Calculated properties

DFT (LDA) predicts that PtRu (P4/mmm, tetragonal) (+5.4% shear strain between [100] and [001]) (remark: without LO-TO splitting) has a highest optical phonon frequency at Γ of 233 cm^-1.

r2SCAN+D3(BJ) predicts that Fr2RbBiH2F4 (I4/mmm) (remark: without LO-TO splitting) has a highest optical phonon frequency at Γ of 1296 cm^-1.

r2SCAN+rVV10 predicts that Ir2ZrSSe5 (Cm, monoclinic) (at 3 GPa) (remark: without LO-TO splitting) has a highest optical phonon frequency at Γ of 347 cm^-1.

DFT (r2SCAN) gives HfTlS2Cl (P2_1/m, monoclinic) (+3% uniaxial strain along [010], other dimensions held) (remark: without LO-TO splitting) a highest optical phonon frequency at Γ of 329 cm^-1.

DFT (r2SCAN) predicts that HgLaPO (P4/nmm, tetragonal) (remark: without LO-TO splitting) has a highest optical phonon frequency at Γ of 410 cm^-1.

DFT-PBEsol gives PdYGe2 (R-3m, rhombohedral) (remark: without LO-TO splitting) a highest optical phonon frequency at Γ of 219 cm^-1.

HSE06+D3 gives rhombohedral InSe (-1% uniaxial strain along [1-100]) (remark: without LO-TO splitting) a highest optical phonon frequency at Γ of 232 cm^-1. Experimentally, unstrained InSe (γ (3R), R3m) has a highest zone-centre phonon of 225 cm⁻¹ (single crystal, A1 nonpolar mode, Raman scattering).

DFT (r2SCAN) predicts that double perovskite WCa3O6 (+2.4% biaxial strain in the (100) plane, other dimensions held) (remark: without LO-TO splitting) has a highest optical phonon frequency at Γ of 782 cm^-1. In the lab, unstrained WCa3O6 (P21/c) shows a highest zone-centre phonon of 811 cm⁻¹ (powder, Raman).

SevenNet-l3i5 (machine-learned potential) predicts that K6OTe2 (Fm-3m, cubic) (remark: without LO-TO splitting) has a highest optical phonon frequency at Γ of 270 cm^-1.

DFT (r2SCAN) predicts that ScAcK2Se4 (P2/m, monoclinic) (on the lattice of K2AcYSe4) (remark: without LO-TO splitting) has a highest optical phonon frequency at Γ of 207 cm^-1.

DFT-PBEsol predicts that Al3In2P5 (I-4m2, tetragonal) (at 1 GPa) (remark: without LO-TO splitting) has a highest optical phonon frequency at Γ of 446 cm^-1.

hybrid DFT (HSE06) gives Sn4S5 (I4/m, tetragonal) (remark: without LO-TO splitting) a highest optical phonon frequency at Γ of 211 cm^-1.

DFT-PBEsol predicts that TiCu3 (Pm-3m) (on the lattice of TiPd3) (remark: without LO-TO splitting) has a highest optical phonon frequency at Γ of 184 cm^-1.

PET-OMAD-S (machine-learned potential) gives Mg2CaPAs (P3m1, trigonal) (remark: without LO-TO splitting) a highest optical phonon frequency at Γ of 306 cm^-1.

hybrid DFT (HSE06) gives GaLa2MgN (P4/mmm, tetragonal) (remark: without LO-TO splitting) a highest optical phonon frequency at Γ of 461 cm^-1.

SevenNet-l3i5 (machine-learned potential) predicts that NiIr2Si6 (P-3m1, trigonal) (remark: without LO-TO splitting) has a highest optical phonon frequency at Γ of 324 cm^-1.

MACE-MPA-0 (machine-learned potential) predicts that Ga2CuNaO4 (P-6m2, hexagonal) (remark: without LO-TO splitting) has a highest optical phonon frequency at Γ of 671 cm^-1.

DFT (r2SCAN) gives Zn6TeS4Se (Cm, monoclinic) (remark: without LO-TO splitting) a highest optical phonon frequency at Γ of 324 cm^-1.

DFT-PBEsol gives stannite-type HgCu2SiTe4 (remark: without LO-TO splitting) a highest optical phonon frequency at Γ of 348 cm^-1.

DFT (r2SCAN) predicts that rock-salt AgCl (Fm-3m, cubic) (+0.8% uniaxial strain along [111]) (remark: without LO-TO splitting) has a highest optical phonon frequency at Γ of 117 cm^-1. In the lab, unstrained AgCl (Fm-3m) shows a highest zone-centre phonon of 119 cm⁻¹ (25 K, far-infrared reflection).

hybrid DFT (HSE06) predicts that RePt2 (Cmcm) (remark: without LO-TO splitting) has a highest optical phonon frequency at Γ of 195 cm^-1.

rVV10 gives Bi2Se2IBr (Pm, monoclinic) (+2.4% uniaxial strain along [001], other dimensions held) (remark: without LO-TO splitting) a highest optical phonon frequency at Γ of 163 cm^-1.

DFT-PBEsol gives PtCoCaO6 (P312, trigonal) (remark: without LO-TO splitting) a highest optical phonon frequency at Γ of 653 cm^-1.

DFT (r2SCAN) predicts that SnAgPdHf (F-43m, cubic) (on the lattice of HfPdAgAl) (remark: without LO-TO splitting) has a highest optical phonon frequency at Γ of 165 cm^-1.

PET-MAD-S 1.6 (machine-learned potential) predicts that Zr2MoPd (P4/mmm) (on the lattice of Ti2MoPd) (remark: without LO-TO splitting) has a highest optical phonon frequency at Γ of 267 cm^-1.

DFT (r2SCAN) gives PbCaSr2Te4 (P2/m, monoclinic) (+1.5% uniaxial strain along [001]) (remark: without LO-TO splitting) a highest optical phonon frequency at Γ of 173 cm^-1.

CHGNet 0.3.0 (machine-learned potential) gives CrBaF6 (R-3m, rhombohedral) (remark: without LO-TO splitting) a highest optical phonon frequency at Γ of 438 cm^-1.

DFT (LDA) gives PtSBr2 (P21/m) (+2% biaxial strain in the (100) plane, other dimensions held) (remark: without LO-TO splitting) a highest optical phonon frequency at Γ of 378 cm^-1.

DFT (r2SCAN) predicts that AlGaCaSe2S2 (P2_1, monoclinic) (-0.8% biaxial strain in the (010) plane) (remark: without LO-TO splitting) has a highest optical phonon frequency at Γ of 449 cm^-1.

DFT (r2SCAN) predicts that Ta2S5 (C2/c, monoclinic) (remark: without LO-TO splitting) has a highest optical phonon frequency at Γ of 462 cm^-1.

PET-OMAD-S (machine-learned potential) gives V4CrFe (P4/mmm) (remark: without LO-TO splitting) a highest optical phonon frequency at Γ of 325 cm^-1.

DFT-PBEsol gives NbGaBa2O6 (Fm-3m, cubic) (remark: without LO-TO splitting) a highest optical phonon frequency at Γ of 767 cm^-1.